First-principles data

| Formula | Symmetry | Case | Functional | Remark | Result | measured |
|---|---|---|---|---|---|---|
| Ti₁₂FeCo₃ | C2/m, no. 12 | -2% isotropic strain within the (001) plane | EAM (force field) | - | atomic volume 16 Å³ per atom | - |
| AcMnTeO₆ | P3̄1c, no. 163 | - | BEEF-vdW | - | formation energy per atom -2.0 eV atom⁻¹ | - |
| MoCo₂ | I4₁/amd, no. 141 | at the lattice parameters of TaCo₂ | PBEsol | - | mean NN distance 2.544 Å; mean Mo-site bond distance (CN = 12) 2.609 Å | - |
| Ni₃Pd | I4/mmm, no. 139 | treated as non-magnetic | PBEsol | - | a-axis lattice constant 3.581 Å; lattice parameter c 14.30 Å; mass per unit volume 10.23 g/cm^3; mean NN distance 2.527 Å | - |
| Zr₂N₂O | C2/m, no. 12 | - | LAK | - | computed smallest direct gap 2.561 eV | - |
| ScLiO₂ | P6₃/mmc, no. 194 | - | PBEsol | - | atomic volume 12 Å³ per atom | - |
| LaY₂ScP₄ | Imma, no. 74 | -1.5% isotropic strain within the (001) plane | SOGGA11 | - | atomic volume 23 Å³ per atom | - |
| KSbI₄ | C2/m, no. 12 | - | rev-vdW-DF2 | - | VRH shear modulus G 6.27 GPa; polycrystalline Young's modulus (Hill) 15.98 GPa; VRH Poisson's ratio 0.274 | - |
| Ba₂TcO₄ | I4/mmm, no. 139 | - | r2SCAN | - | mass per unit volume 6.820 g/cm^3; mean NN distance 2.219 Å; a-axis lattice constant 3.949 Å; lattice parameter c 13.63 Å; mean Ba-site bond distance (CN = 9) 2.794 Å | a = 4.011, c = 13.4 Å (X-ray powder diffraction) |
| Mg₂Ti₄CN | P3̄m1, no. 164 | -3% [0001] uniaxial strain, lateral dimensions fixed | PET-OMAD-S (machine-learned potential) | - | E(ε) − E(0) 6.908 meV/atom; stress along the uniaxial loading direction (positive for tension) -5.369 GPa | - |
| Cr3Co | Pm-3n | -0.8% uniaxial strain along [001] | HSEsol | - | DOS near E_F (about ±0.2 eV) 0.384 states/eV per atom; spin polarization P close to the Fermi level 41.54 %; maximum site-projected spin moment 1.892 Bohr magnetons | - |
| Ba2NiAg3Si2 | P3m1 | - | HSEsol+SOC | - | computed band gap E_g 0.0 eV | - |
| Ta₆WSi | Pm3̄, no. 200 | - | HSE06 | without LO-TO splitting | highest Γ-point phonon frequency 243 cm⁻¹ | - |
| C₂₆H₁₇F₂NO₄ | P1̄, no. 2 | - | HSE06+D3(BJ) | doubtful | electron effective mass m* 6.02 m_0 | - |
| ordered Hf₀.₂₅Zr₀.₇₅Se₁.₅Te₀.₅ | P3m1, no. 156 | - | rev-vdW-DF2 | - | DOS near E_F (about ±0.4 eV) 0.245 states/eV per atom | - |
| Pb2BiI | R-3m | - | LDA | - | formation energy per atom -0.3 eV atom⁻¹ | - |
| KCdCO₃F | P6̄m2, no. 187 | - | PBEsol | - | formation energy per atom -1.8 eV atom⁻¹ | - |
| Y2ZrCu6 | P6/mmm | - | PBEsol | - | bulk elastic modulus 101 GPa | - |
| ordered Co₂VSi₁.₅Ge₀.₅ | Amm2, no. 38 | - | r2SCAN | - | total magnetic moment per atom 0.5 μB per atom | - |
| Ag₈Ni | I4/mmm, no. 139 | +3% isotropic strain within the (001) plane | r²SCAN+rVV10 | - | atomic volume 16 Å³ per atom | - |
| ordered W₀.₄Mo₀.₆ | C2/m, no. 12 | - | PBEsol | - | DOS near E_F (about ±0.2 eV) 0.531 states/eV per atom | - |
| Bi2WO6 | C2/m | -3% biaxial strain in the (100) plane | r2SCAN | doubtful | E(ε) − E(0) 22.59 meV/atom | - |
| ordered W₀.₂₅Mo₀.₇₅S₀.₅Te₁.₅ | Imm2, no. 44 | +0.5% isotropic strain within the (010) plane | r²SCAN+rVV10 | - | E(ε) − E(0) 0.587 meV/atom; half-trace of the in-plane stress tensor (compression negative) 0.874 GPa | - |
| NiAu2AgIn2 | R3m | - | PET-OMat-S (machine-learned potential) | - | atomic volume 21 Å³ per atom | - |
| Cd₃SnS₂Se₂ | Pmm2, no. 25 | - | MS2 | doubtful: it includes the strain energy of another functional's geometry | formation energy per atom -0.5 eV atom⁻¹ | - |
| IrSnTe₄ | P2/m, no. 10 | 67% unlike-species pairs, P2/m ordering | HISS | doubtful: it includes the strain energy of another functional's geometry | energy relative to the ordered C2/m structure -13.11 meV/atom | - |
| BaYMn4P4 | P4/mmm | at 6 GPa | rMS-RPBEl | - | total magnetic moment per atom 0.7 μB per atom | - |
| Ag₈CuSn₃ | P3m1, no. 156 | at 0.5 GPa | r²SCAN+D3(BJ) | doubtful: the k-mesh, or the interpolation on it, may be too coarse | a-axis lattice constant 3.027 Å; lattice parameter c 28.36 Å | - |
| ordered Mg₀.₂₅Cd₀.₇₅Te | P4̄m2, no. 115 | - | r2SCAN | - | θ_D^el 168.0 K | - |
| InSiTe₃ | - | 2D form, -1.5% in-plane biaxial strain | TASK | - | computed band gap E_g 1.5 eV | - |
| HP1-SiS2 | P21/c | -3.6% uniaxial strain along [001], other dimensions held | rev-vdW-DF2 | - | hole effective mass m_h* harmonically averaged over directions 1.184 m_0; E(ε) − E(0) 7.884 meV/atom; stress along the uniaxial loading direction (positive for tension) -3.077 GPa | - |
| TiPdSi | P6̄2m, no. 189 | - | r2SCAN | - | formation energy per atom -0.8 eV atom⁻¹ | - |